First-principles data

| compound | space group | system | lab value | theory | remark | result |
|---|---|---|---|---|---|---|
| K2NiF4-type Ca2SiO4 | - | +1.6% uniaxial strain along [110] | - | PBEsol | - | static dielectric constant 17.2 |
| ZrTiZn | I4mm | - | - | PBEsol | - | density of states within about 0.2 eV of the Fermi level 1.122 states/eV per atom; mean Fermi velocity 2.754 10⁵ m/s; shear modulus (Hill average) 41.20 GPa; Young's modulus (Hill average) 110.1 GPa; elastic constant C11 149.7 GPa; elastic constant C12 87.07 GPa |
| CaIn2SnO6 | R3 | at 3 GPa | - | HISS | - | calculated band gap 4.63 eV |
| KNbO3 | Amm2 | +1.12% shear strain between [001] and [100] | unstrained KNbO3 (Amm2): electronic permittivity 4.69, refractive index 2.2 (single crystal, at 633 nm) | r2SCAN | - | lowest optical phonon at the zone centre (negative if imaginary) 119.2 cm⁻¹; mean electronic relative permittivity 4.865; long-wavelength refractive index (mean over directions) 2.206 |
| Cd2HgMg2S5 | R3m | - | - | PBEsol | - | volume 24.0 Å³/atom |
| GaAl3N3P | Cm | +1.5% biaxial strain in the (010) plane | - | r2SCAN | - | volume 13.1 Å³/atom |
| Ta3In | Pm-3n | - | - | PET-OMat-S (machine-learned potential) | - | formation energy 0.12 eV/atom |
| CaTiPt2In | I-4m2 | - | - | PBEsol+DMFT | - | calculated band gap 0.00 eV |
| VRuCoSi3 | R3m | +2% biaxial strain in the (0001) plane | - | r2SCAN | - | lowest optical phonon at the zone centre (negative if imaginary) 137.5 cm⁻¹ |
| ZrRhNiIn | F-43m | - | - | r2SCAN+rVV10 | - | volume 16.1 Å³/atom |
| TaPd2Ni | P4/mmm | -3.6% biaxial strain in the (001) plane | - | r2SCAN | - | lattice constant a 3.692 Å; lattice constant c 4.055 Å; density 13.59 g/cm³; mean distance to the nearest neighbour 2.611 Å; shortest distance from Ta to its first shell of neighbours 2.611 Å; longest distance from Ta to its first shell of neighbours 2.742 Å |
| NbPt3 | Pm-3m | - | - | HSE06 | - | density of states within about 0.2 eV of the Fermi level 1.104 states/eV per atom; mean Fermi velocity 2.856 10⁵ m/s |
| chalcopyrite CuAlS2 | - | - | band gap 3.6 eV (chalcopyrite) | HSE06 | - | calculated band gap 3.15 eV |
| Ti6N | P-31m | +1.5% biaxial strain in the (0001) plane | - | PBEsol | - | density of states within about 0.2 eV of the Fermi level 0.908 states/eV per atom; energy relative to the unstrained cell 5.407 meV/atom; mean in-plane stress, positive in tension 3.724 GPa |
| AuCd2GaTe4 | I-42m | - | - | r2SCAN | - | calculated band gap 0.39 eV |
| Li2MgHgSb2 | P-4m2 | - | - | PET-OMAD-S (machine-learned potential) | - | volume 24.1 Å³/atom |
| wurtzite ZnTe | P63mc | at 2 GPa | ZnTe (P63mc) at ambient pressure: volume 27.59 Å³/atom (diffraction) | PBEsol | - | volume 27.0 Å³/atom |
| orthorhombic CsPbBr3 | Pnma | - | - | HISS | - | calculated band gap 4.00 eV |
| BaCoNiAs2 | I-4m2 | on the lattice of BaCoNiP2 | - | r2SCAN | without LO-TO splitting | highest zone-center phonon frequency 292 cm-1 |
| Ag2CdSnS4 | Pm | - | Ag2CdSnS4 (phase not stated): formation enthalpy -383.3 kJ/mol (298 K) | HSE06 | - | formation energy -0.40 eV/atom |
| NaAgS | P4/nmm | - | - | MACE-MPA-0 (machine-learned potential) | without LO-TO splitting | highest zone-center phonon frequency 242 cm-1 |
| Zr2CS MAX phase | P6_3/mmc | - | resistivity 176 μΩ cm (211 MAX phase, hexagonal, ceramic, 99.2% dense, 293.15 K, four-probe) | PBEsol | - | resistivity from phonons at 300 K (in the basal plane) 11.22 μΩ cm; resistivity from phonons at 300 K (along c) 19.80 μΩ cm; electron-phonon coupling constant λ 0.139; electrons' mean free path at 300 K 23.00 nm |
| CuPbSeTe | Pmn2_1 | - | - | HSE12s | - | calculated band gap 0.00 eV |
| NbTaMo4 | P3m1 | - | - | HSE06 | - | formation energy -0.09 eV/atom |